DFT results

## TiHfCu₂Ge₄ [P4mm, #99]
PET-OMat-S (machine-learned potential) results
volume: 15.8 Å³/atom

## In4GaP3Sb2 [R3m]
HSE06 results
energy of formation: -0.21 eV/atom

## Mg₃AuN [Pm3̄m, #221]
LDA results
density of states within about 0.2 eV of the Fermi level: 0.272 states/eV per atom

## NiPtAu₈ [P4/m, #83]
HSE06 results
volume: 16.6 Å³/atom

## chalcopyrite AgInTe₂
HISS results
volume: 33.7 Å³/atom
measured: volume 33.02 Å³/atom (diffraction)

## Mg₂CdZnS₄ [I4̄2m, #121]
PBEsol results
volume: 22.1 Å³/atom

## ordered Ge₀.₁₂₅Si₀.₈₇₅ [Cm, #8]
GLLB-SC results
computed band gap: 0.98 eV

## orthorhombic SiS₂
r2SCAN+D3(BJ) results
density: 2.114 g/cm³
mean distance to the nearest neighbour: 2.128 Å
lattice constant a: 5.485 Å
lattice constant b: 9.580 Å
lattice constant c: 5.512 Å
shortest distance from Si to another atom: 2.128 Å
measured: density 2.02 g/cm³ (orthorhombic), a = 5.564 Å (structure determination, on the paper's own axes)

## Ga2Al2BP5 [R3m]
r2SCAN results
volume: 18.7 Å³/atom

## CuAg2SnTe4 [I-42m]
HSE06 results
energy of formation: -0.18 eV/atom

## Na₂MgZnSTe₂ [Cm, #8]
PET-OMAD-S (machine-learned potential) results
lowest optical phonon at the zone centre (negative if imaginary): 46.54 cm⁻¹

## TaRe3S4Se4 [P3m1]
r2SCAN+D3(BJ) results
remark: doubtful
volume: 19.6 Å³/atom

## MgCu₂HfTe₄ [I4̄2m, #121]
r2SCAN results
volume: 29.9 Å³/atom

## ScHfAg4 [P4/mmm]
PBEsol results
phonon-limited resistivity at 300 K: 31.3 μΩ cm

## TaV₇W₂Cr₂ [I4mm, #107]
PBEsol results
computed band gap: 0.00 eV

## Pb₂CdS₃ [Immm, #71], under biaxial strain of +4.5% in the (001) plane, other dimensions fixed
HSE06 results
computed band gap: 1.21 eV

## PbGe₈Si₃ [P3m1, #156]
PBEsol results
volume: 23.3 Å³/atom

## rock-salt GaN [Fm-3m], -2% biaxial strain in the (111) plane
HSE06 results
remark: without LO-TO splitting
top optical phonon: 305 cm-1
measured: unstrained GaN (F-43m): highest zone-centre phonon 552 cm⁻¹

## FeIr4 [I4/m]
r2SCAN results
remark: not the ground state
lattice constant a: 6.017 Å
lattice constant c: 3.836 Å
density: 19.72 g/cm³
mean distance to the nearest neighbour: 2.670 Å
mean distance from Ir to its 12 nearest neighbours: 2.699 Å

## Ti₃MoCN₃ [Pmm2, #25]
HSE06 results
density of states within about 0.2 eV of the Fermi level: 0.336 states/eV per atom

## Hf₂Ti₂CN [Cmmm, #65]
r2SCAN+SOC results
computed band gap: 0.00 eV

## SrMg₂Bi₂ [I4/mmm, #139]
r2SCAN results
computed smallest direct gap: 0.662 eV

## L12 NbIr₃, under uniaxial strain of +3% in the [111] direction
r2SCAN results
lattice constant a: 3.926 Å
density: 18.39 g/cm³
mean distance to the nearest neighbour: 2.743 Å
shortest distance from Nb to its first shell of neighbours: 2.743 Å
longest distance from Nb to its first shell of neighbours: 2.808 Å
mean transverse strain: -0.505 %
measured: unstrained NbIr3 (L12, Pm-3m): density 18.8 g/cm³; unstrained NbIr3 (Pm-3m): a = 3.89 Å (diffraction)

## La₂AlSi [Amm2, #38]
r2SCAN results
volume: 27.7 Å³/atom